CaO2 (C2/c), +2% uniaxial strain along [010] / r2SCAN+D4 / volume 12.3 Å³ per atom
NbPdGe (P6$_3$mc) / r2SCAN meta-GGA / volume 16.0 Å³ per atom
LuY2Cu (P4/mmm) / SCAN / volume 25.7 Å³ per atom
SrCr$_2$Sb$_2$ (P$\bar{3}$m1) / DFT (PBEsol) / volume 26.7 Å³ per atom
WRu$_2$Co (P4/mmm) / MS2 / volume 12.9 Å³ per atom
ordered In$_2$S$_2$Te$_{0.5}$Se$_{0.5}$ (Imm2) / DFT-LDA / volume 29.3 Å³ per atom
GeSn9 (R3m), -1.5% biaxial strain in the (0001) plane / DFT-LDA / volume 31.1 Å³ per atom
AgGaBr$_2$I$_2$ (P1) / r2SCAN meta-GGA / volume 37.7 Å³ per atom
CsNO$_2$ (Imm2) / SevenNet-0 (machine-learned potential) / volume 26.1 Å³ per atom
SrNi2As2 (I4/mmm), -1.5% biaxial strain in the (100) plane / MACE-MPA-0 (machine-learned potential) / volume 17.5 Å³ per atom
ordered Mg$_{0.75}$Cd$_{0.25}$Te (P$\bar{4}$3m) / PET-MAD-S 1.6 (machine-learned potential) / volume 34.1 Å³ per atom
Ti2CuIn (P4/mmm) / r2SCAN meta-GGA / volume 16.7 Å³ per atom
BaLaPd$_2$As$_2$ (P$\bar{3}$m1) / r2SCAN meta-GGA / volume 24.3 Å³ per atom
Lu2InF7 (Cmmm) / r2SCAN meta-GGA / volume 16.3 Å³ per atom
Zn$_2$SnPbSb$_4$ (I$\bar{4}$), pressurized to 3 GPa / optPBE-vdW / volume 31.7 Å³ per atom
HfTiO4 (I41md) / TM / volume 11.5 Å³ per atom
YClBr$_2$ (C2/m) / DFT-LDA / volume 31.0 Å³ per atom
LaAg3AuIn (R3m) / MACE-MPA-0 (machine-learned potential) / volume 21.5 Å³ per atom
NbSi$_2$ (Cmcm) / rVV10 / volume 15.5 Å³ per atom; vs measured: NbSi2 (P6222): volume = 14.60 Å³/atom (diffraction)
Ce6Ga2ON (Fm-3m) / HSE06 hybrid DFT (remark: doubtful) / volume 24.4 Å³ per atom
Ti$_2$WAl$_3$ (Cmmm) / N12 / volume 15.5 Å³ per atom
ZrNi5 (Cmmm), -0.8% uniaxial strain along [010] / HISS / volume 11.8 Å³ per atom
η-AuSn$_4$ (Ccce), under uniaxial strain of -1.5% in the [100] direction / DFT (PBEsol) / volume 24.8 Å³ per atom; vs measured: unstrained AuSn4 (Aea2): volume = 24.84 Å³/atom (diffraction)
GeSi6C (P3m1), +1.5% biaxial strain in the (0001) plane / DFT-LDA / volume 17.8 Å³ per atom